First-principles data

Within r²SCAN-L, cubic Laves phase NdPt2 is found to have an energy of formation of -1.07 eV per atom. Measurements on NdPt2 (Fd-3m) find a formation enthalpy of -293.8 kJ/mol (powder, direct synthesis calorimetry).